| formula | symmetry | system | observed | method | remark | result |
|---|---|---|---|---|---|---|
| TaVP$_{2}$ | Imm2, #44 | - | - | GGA-PBE | - | mean Fermi velocity 2.573 10⁵ m/s |
| Ga$_{4}$Al$_{2}$N$_{3}$P$_{3}$ | P3m1, #156 | - | - | GGA-PBE | - | lattice constant a 3.521 Å; lattice constant c 17.50 Å |
| trigonal Te | P3$_{2}$21, #154 | (0001)-oriented surface, 4.0 Å film | Te (P3121): work function 4.95 eV | GGA-PBE | - | work function 4.15 eV |
| wurtzite ZnSe | - | Bi$_\text{Se}$, under +0.75% of biaxial strain in the (0001) plane, 1 in 18 | - | GGA-PBEsol | - | lattice constant a 4.009 Å; lattice constant c 6.598 Å; mean distance from the doped site to its 4 nearest neighbours 2.630 Å; change in volume per atom 1.347 % |
| Al$_{3}$InGa$_{2}$TeSe$_{5}$ | - | two-dimensional crystal | - | GGA-PBEsol | doubtful | ionization potential 5.84 eV |
| TiAl | P-6m2, #187 | (11-20)-oriented surface, 8.5 Å film | - | GGA-PBEsol | - | work function 3.44 eV |
| Mo$_{2}$Se$_{3}$Te | Cm, #8 | two-dimensional crystal, 2 layers | - | PBE+D3(BJ) | - | cleavage energy 0.60 J/m2 |
| TaMo3N4 | P-6m2 | Bi substituting for Ta, 1 in 4 | - | GGA-PBEsol | - | substitution energy 7.64 eV |
| MnAu$_{4}$ | I4/m, #87 | (110)-oriented surface, 9.1 Å film | - | GGA-PBEsol | - | surface energy 1.43 J/m2 |
| LiSiNO | Pca21 | neutral N vacancy, 32-atom cell | - | PBE0@PBE | - | computed gap between filled and empty levels 2.344 eV; net spin moment of the cell 1 μB; largest spin moment on one atom 0.170 μB |
| CdAs$_{2}$ | I4$_{1}$22, #98 | neutral Cd$_\text{As}$, 24-atom cell | undoped CdAs2 (I4122): band gap 1.0 eV (approximate value, crystalline) | GGA-PBEsol | - | computed gap between filled and empty levels 0.000 eV; computed widest gap near the Fermi level 0.223 eV |
| Au$_{2}$CoSn | P4mm, #99 | - | - | MS2 | doubtful: the cell isn't fully relaxed | density of states within about 0.4 eV of the Fermi level 0.410 states/eV per atom; spin polarisation near the Fermi level -24.16 %; largest spin moment on one atom 1.800 μB |
| GeSi4 | Cm | - | Si0.8Ge0.2 (alloy, amorphous): optical gap 1.62 eV (film, hydrogenated (a-Si1-xGex:H), glow discharge) | DFT-LDA | - | computed widest gap near the Fermi level 0.545 eV; computed gap between filled and empty levels 0.545 eV |
| rock-salt TaC | Fm-3m | neutral H interstitial, 32-atom cell, Ta-rich | - | GGA-PBE | - | formation energy 1.98 eV |
| PtPdSi$_{2}$ | Pmn2$_{1}$, #31 | - | - | GGA-PBEsol | - | density of states within about 0.2 eV of the Fermi level 0.232 states/eV per atom |
| 4H hexagonal Ag | - | (0001)-oriented surface, 4.8 Å film | - | GGA-PBE | doubtful | density of states within about 0.2 eV of the Fermi level 0.297 states/eV per atom |